First-principles data

* orthorhombic PdGe: vdW-DF3-opt2 lattice parameter a 5.803 Å, lattice constant b 3.574 Å, unit-cell edge length c 6.265 Å; vs experiment: a = 5.782, b = 3.481, c = 6.259 Å (on the paper's own axes)
* rock-salt MnO (Fm-3m): PBE0 lattice parameter a 4.429 Å; vs experiment: a = 4.45 Å (experimental column of Table I)
* CsCl-type LuPd (Pm-3m): PBE+D3 lattice parameter a 3.400 Å; vs experiment: a = 3.422 Å (diffraction)
* alpha-SrTa2O6: r²SCAN0 lattice parameter a 10.988 Å, lattice constant b 7.601 Å, unit-cell edge length c 5.605 Å; vs experiment: a = 11.013, b = 7.632, c = 5.621 Å (diffraction, on the paper's own axes)
* Cl2 Cu1 O2 Sr2 (I4/mmm): r²SCAN+D3 lattice parameter a 3.947 Å, unit-cell edge length c 15.569 Å; vs experiment: a = 3.975, c = 15.618 Å (diffraction)
* zircon-type LuVO4 (I41/amd): revPBE lattice parameter a 7.150 Å, unit-cell edge length c 6.295 Å; vs experiment: a = 7.023, c = 6.231 Å (zircon, 298 K, powder XRD Rietveld)
* Pb1 Rh1 (P6/mmm): HSE06+D3 lattice parameter a 5.597 Å, unit-cell edge length c 4.372 Å; vs experiment: a = 5.678, c = 4.428 Å (diffraction)
* Cs2 O12 Te1 W3 (P63): PBE+U lattice parameter a 7.392 Å, unit-cell edge length c 12.997 Å; vs experiment: a = 7.328, c = 12.408 Å (296 K, diffraction)
* orthorhombic Cr7C3: vdW-DF2 lattice parameter a 4.620 Å, lattice constant b 6.970 Å, unit-cell edge length c 12.338 Å; vs experiment: a = 4.526, b = 7.01, c = 12.142 Å (diffraction, on the paper's own axes)
* Eu1 Ge1 K2 Se5 (P21/c): rev-vdW-DF2 lattice parameter a 11.840 Å, lattice constant b 9.926 Å, unit-cell edge length c 8.779 Å, interaxial angle β 89.66 degrees
* tiemannite (HgSe): r²SCAN-L lattice parameter a 6.237 Å; vs experiment: a = 6.068 Å (zinc blende)
* sulvanite Cu3NbSe4: r²SCAN-L lattice parameter a 5.676 Å; vs experiment: a = 5.654 Å (powder)
* Ba2 Ga1 Te5 Y1 (Cmc21): optB86b-vdW lattice parameter a 4.478 Å, lattice constant b 20.118 Å, unit-cell edge length c 13.976 Å; vs experiment: a = 4.441, b = 20.035, c = 14.053 Å (153 K, diffraction, on the paper's own axes)
* natisite-type Li2TiGeO5: revPBE+D3 lattice parameter a 6.619 Å, unit-cell edge length c 4.422 Å; vs experiment: a = 6.611, c = 4.437 Å (X-ray powder diffraction)
* K2S (Fm-3m): revPBE lattice parameter a 7.594 Å; vs experiment: a = 7.39 Å (fluorite, X-ray diffraction)
* Mo2 S3 (P21/m): PBE0 lattice parameter a 6.106 Å, lattice constant b 3.164 Å, unit-cell edge length c 8.648 Å, interaxial angle β 102.58 degrees